Simulation summary

| compound | symmetry | system | method | remark | mean atomic volume [Å3/atom] | experiment |
|---|---|---|---|---|---|---|
| Cd6Zn2SSe7 | P3m1 | +4.5% biaxial strain in the (0001) plane | r²SCAN+SOC | - | 28.3 | - |
| Ba$_6$HfO$_8$ (barium hafnium oxide) | Fm-3m | - | AM05 | - | 20.3 | - |
| HfPtAg | I4mm | - | MACE-MPA-0 (machine-learned potential) | - | 18.1 | - |
| TiTa$_2$Nb$_3$N$_6$ (titanium tantalum niobium nitride) | P3m1 | - | PBEsol | - | 10.5 | - |
| MgRuO$_4$ (magnesium ruthenium oxide) | Pnc2 | (001) plane strained biaxially by +0.8% | HSE06 | doubtful: it relaxed to a cell whose proportions differ from the given one's by over 8% | 10.7 | - |
| ZrCuGaAl intermetallic | Pmmm | - | PBEsol | - | 15.8 | - |
| H1 N1 Ti1 | F-43m | - | rSCAN | - | 8.4 | - |
| Mo$_2$IrSi$_3$ (molybdenum iridium silicide) | P4/mmm | - | PBEsol | - | 13.4 | - |
| SnSi7 | I-42m | -1% biaxial strain in the (001) plane | PBEsol | - | 21.3 | - |
| Zr$_2$TiAu intermetallic | P4/mmm | - | EAM (force field) | - | 20.9 | - |
| La4Te2Se2HF3 | Cm | - | HSE06 | - | 22.4 | - |
| Sc$_2$HfCu intermetallic | P4/mmm | uniaxial [001] strain of +0.5% | BEEF-vdW | - | 20.3 | - |
| AgAl$_3$ intermetallic | C2/c | - | HISS | - | 16.6 | - |
| BaAg$_5$ intermetallic | F-43m | - | HSE06 | - | 22.6 | BaAg5 (P6/mmm): volume 21.94 Å³/atom (diffraction) |
| Cl2 Li5 N1 | R-3m | - | optB88-vdW | - | 14.0 | - |
| ordered ZnZr$_{0.5}$Ti$_{0.5}$N$_2$ | P2/m | - | PET-MAD-S 1.6 (machine-learned potential) | - | 10.6 | - |
| B2 N1 P1 | P3m1 | under 8 GPa pressure | GFN1-xTB (tight binding) | - | 8.7 | - |
| RhCu$_2$Al$_2$ intermetallic | P3m1 | - | PET-MAD-S 1.6 (machine-learned potential) | - | 14.3 | - |
| Si5C | Imm2 | - | LDA | - | 15.8 | - |
| ordered Mo$_{0.25}$W$_{0.75}$ | Immm | - | PET-OMat-S (machine-learned potential) | - | 16.1 | - |
| VCo | Pm-3m | - | PBEsol | - | 11.7 | - |
| CoPd3 | P4/mmm | -2% biaxial strain in the (001) plane | LDA | - | 13.1 | - |
| Mo8SiGe3 | P422 | - | r²SCAN | - | 15.1 | - |
| ordered BaScAs$_{0.5}$P$_{0.5}$ | Imma | - | r²SCAN+SOC | - | 33.1 | - |
| Ba$_2$In intermetallic | I4/mcm | - | LDA | - | 43.5 | - |
| O5 Te1 Ti3 | P31m | - | SevenNet-0+D3(BJ) (machine-learned potential) | - | 16.7 | - |
| CrPt$_4$Pd intermetallic | Pmmm | - | r²SCAN | - | 14.9 | - |
| HfNbAl$_4$ intermetallic | F-43m | - | r²SCAN | - | 16.4 | - |
| Pd1 S2 Se1 Sn1 | C2/m | - | rVV10 | - | 25.1 | - |
| ordered In$_{0.2}$Ga$_{0.2}$Al$_{0.6}$P | R3m | - | GFN1-xTB (tight binding) | - | 22.6 | - |
| MgPbSSe | P4/mmm | - | r²SCAN | - | 24.4 | - |
| ordered Hf$_{1.5}$Zr$_{0.5}$VN$_3$ | P-6m2 | - | rVV10 | - | 11.1 | - |